Crystal; Symmetry; Case; Method; Remark; Result; measured
SnO; Pmn2_1, no. 31; pressure: 3 GPa; LDA (VWN); -; calculated smallest direct gap 1.717 eV; SnO (P4/nmm) at ambient pressure: smallest direct gap 2.27 eV
ZnBi; Pbca, no. 61; -0.8% (001) biaxial strain; DFT (PBEsol); -; cell volume per atom 26.1 Å^3/atom; unstrained ZnBi (P63mc): volume 33.44 Å³/atom (diffraction)
Ge2SbAuTe5; P3m1; -1% biaxial strain in the (0001) plane; DFT (PBEsol); -; D(E) averaged from about 0.2 eV below to about 0.2 eV above EF 0.617 states/eV per atom; -
MgSiNSb; P3m1; -1% uniaxial strain along [0001]; DFT (PBEsol); -; average transverse strain 0.135 %; -
MoWS4; Cm, no. 8; -; optB86b-vdW; doubtful: it includes the strain energy of another functional's geometry; enthalpy of formation -1.02 eV atom⁻¹; -
Co2Ni2SiGe3; Pm, no. 6; +1.6% biaxial strain parallel to (001), zero out-of-plane strain; SevenNet-l3i5 (machine-learned potential); -; "strain energy Es 7.197 meV atom⁻¹; average in-plane stress (σxx + σyy)/2 (tensile > 0) 5.304 GPa"; -
AgGaOS; P3m1; at 5 GPa; DFT (PBE); -; D(E) averaged from about 0.2 eV below to about 0.2 eV above EF 0.345 states/eV per atom; -
Y2CoTiO6; P4/mmm, no. 123; -; DFT (PBE); -; "mass density 5.669 g/cc; mean distance to the closest neighbouring atom 2.030 Å; unit cell dimension a 3.837 Å; unit cell dimension c 7.573 Å; average Co-site bond length (6 nearest neighbors) 1.902 Å"; -